Computed values

SevenNet-l3i5 (machine-learned potential) predicts that Ca2AuZn6 (P-3m1) has a mean atomic volume of 19 Å³/atom. DFT-PBEsol predicts that Ba2Cu3AgO4 (C2/m) (+2% uniaxial strain along [010]) has a mean atomic volume of 17 Å³/atom. DFT-r2SCAN gives half-Heusler HfPdSn a mean atomic volume of 21 Å³/atom. As measured, it has a volume of 20.83 Å³/atom (diffraction). HISS predicts that SnO2 (P21) (remark: doubtful) has a mean atomic volume of 24 Å³/atom. When SnO2 (P42/mnm) is measured, the volume is 11.91 Å³/atom (diffraction). DFT-PBEsol gives Al3 Mo4 Ti1 (I4/mmm) a mean atomic volume of 15 Å³/atom. MS1 predicts that PdRuGe (P63/mmc) has a mean atomic volume of 14 Å³/atom. DFT-r2SCAN predicts that Al2 Cu1 Ru1 (R3m) has a mean atomic volume of 14 Å³/atom. GAM predicts that La2 O2 P1 Sb1 Zn2 (P4mm) (-1.5% uniaxial strain along [100]) has a mean atomic volume of 21 Å³/atom.